DFT results

DFT (PBE) gives Ga4Y3Li4 (space group Immm) a formation energy per atom of -0.39 eV atom⁻¹.
r2SCAN+U+rVV10 gives Fe4O5Cl2 (space group Immm) a formation energy per atom of -1.47 eV atom⁻¹.
DFT (PBE) gives BaLaCuSe3 (space group Cmcm) a ρ of 5.63 g/cm3, an E_compound − E_competing phases of -48 meV/atom and a cohesion energy of 4.55 eV atom⁻¹.
hybrid DFT (HSE06) gives AlBaF5 (space group P2_12_12_1) an atomic volume of 13.9 Å^3/atom. As measured, it has a volume of 13.55 Å³/atom (diffraction).
hybrid DFT (HSE06) gives TlBI4 (space group I-42m) a calculated electronic band gap of 3.47 eV.
r2SCAN with independent particles and HSE06's gap, at long wavelengths gives LaCuS2 (space group P21/c) (gap: HSE06, wavelength: 589, thickness: 500) a static refractive index in the independent-particle approximation of 2.76 and a Δn(ω→0) in the IPA of 0.099.
DFT (PBE) predicts that anti-Ruddlesden-Popper Sr4Sb2O (space group I4/mmm) has a magnetization M of 0.00 μB per atom.
r2SCAN+U gives Ni2O3 (space group R-3c) a largest atom-resolved magnetic moment of 1.17 μB, a saturation magnetization of 0.51 T, a magnitude of the spin polarisation of the Fermi-level density of states of 100 % and an energy change from FM to the most stable non-FM ordering of 49.3 meV per magnetic atom.
r2SCAN+rVV10 gives Ag3NaS2 (space group Fd-3m) an atomic volume of 19.3 Å^3/atom. As measured, Ag3NaS2 (Fd-3m) has a volume of 19.66 Å³/atom (diffraction).
DFT (PBE) gives Mn5Si3-type Zr5Si3 (space group P63/mcm) an atomic volume of 19.3 Å^3/atom. In experiments on it, the volume is 18.71 Å³/atom (diffraction).
DFT (PBE) gives OsGa (space group Pm-3m) a magnetization M of 0.00 μB per atom.
r2SCAN+U predicts that CuCoSe2O6 (space group P2_1/c) has a current spin polarization along the optimal direction of 0.0 %, a max. AM spin splitting of 0.00 eV, an average altermagnetic spin splitting of 0.000 eV and an energy of the lowest non-altermagnetic order relative to the lowest altermagnetic order of -2.1 meV per magnetic atom.
r2SCAN+rVV10 gives La2Na2Sb2O (space group I4/mmm) a magnetization M of 0.00 μB per atom.
DFT (r2SCAN) gives Mn13Lu10C18 (space group I-43m) a calculated electronic band gap of 0.00 eV.
DFT (r2SCAN) gives NiCsO2 (space group I-42d) a formation energy per atom of -1.23 eV atom⁻¹.
DFT (r2SCAN) gives RhLaGe3 (space group I4mm) a ρ of 7.69 g/cm3, an E_compound − E_competing phases of -55 meV/atom, a cohesion energy of 5.00 eV atom⁻¹ and a total DOS at the Fermi energy of 0.32 per eV per atom.